Computed values

DFT (r2SCAN) predicts that MnNiSi2Y (P4/nmm) has a bulk modulus B0 of 113 GPa.
r2SCAN+U predicts that Fe4Mo2O9 (P-1) has a bulk modulus B0 of 210 GPa.
DFT (PBEsol) predicts that OZr3 (P6222) has a bulk modulus B0 of 140 GPa.
DFT (r2SCAN) predicts that Te4Ti2Zn (Cm) has a bulk modulus B0 of 37 GPa.
r2SCAN+rVV10 gives ordered InAs0.875P0.125 (F-43m) a bulk modulus B0 of 61 GPa.
r2SCAN+U gives BiFe10O16 (C2/m) a bulk modulus B0 of 143 GPa.
Experimentally, AlNb3 (Pm-3n) has a bulk modulus of 177 GPa (powder). DFT (r2SCAN) gives AlNb3 (P4/mmm) a bulk modulus B0 of 165 GPa.
r2SCAN+rVV10 predicts that Pb3S8Sn2Yb (P1) has a bulk modulus B0 of 32 GPa.
r2SCAN+U gives Fe4O12PbV2 (R3m) a bulk modulus B0 of 135 GPa.
DFT (r2SCAN) predicts that Bi4Co2O9 (P1) has a bulk modulus B0 of 64 GPa.
DFT (r2SCAN) gives Ba2LaTi3H3O6 (P-3m1) a bulk modulus B0 of 121 GPa.
r2SCAN+U predicts that GeMn2O6W (P21/c) has a bulk modulus B0 of 214 GPa.
r2SCAN+rVV10 predicts that O2Se (Pbcm) (spin-unpolarized) has a bulk modulus B0 of 31 GPa.
DFT (r2SCAN) predicts that BiIr2O6 (P-31m) has a bulk modulus B0 of 146 GPa.
DFT (r2SCAN) predicts that TiNbS (P4/nmm) has a bulk modulus B0 of 65 GPa.
DFT (r2SCAN) gives BMoO3 (R-3c) a bulk modulus B0 of 197 GPa.